Cu3Au4(001) (space group I4/mmm) was studied in r2SCAN meta-GGA, where its work function Φ equals 4.90 eV. Within HSE06+D3, K3P (space group P63/mmc) is found to have a calculated minimum direct band gap of 1.10 eV, a ρ of 1.91 g/cm^3 and an energy above the convex hull of competing phases of -47 meV/atom. Within r2SCAN meta-GGA, Ti4VGe3 (space group I4/mcm) is found to have an elastic shear modulus of 87 GPa and a Young's modulus of 217 GPa. Within GW (G₀W₀@r²SCAN), hexagonal antiperovskite Ba3SbN (space group P6_3/mmc) (start: r²SCAN) is found to have a calculated band gap of 1.58 eV. Within r²SCAN+rVV10, CuMg2GaS4(120) (space group Pmn2_1) is found to have a surface energy σ of 0.69 J/m². Within r2SCAN meta-GGA, Nb5B6(131) (space group Cmmm) is found to have a meta-GGA (r2SCAN) adsorption energy for *H of -0.66 eV. L21 Co2ZrSn was studied in r2SCAN meta-GGA, where its atomic volume equals 15.3 Å3/atom. As measured, it has a volume of 15.13 Å³/atom (diffraction). Ti11Se4(100) (space group C2/m) was studied in r2SCAN meta-GGA (remark: perhaps lowered by a distortion), where its surface energy σ equals 1.47 J/m².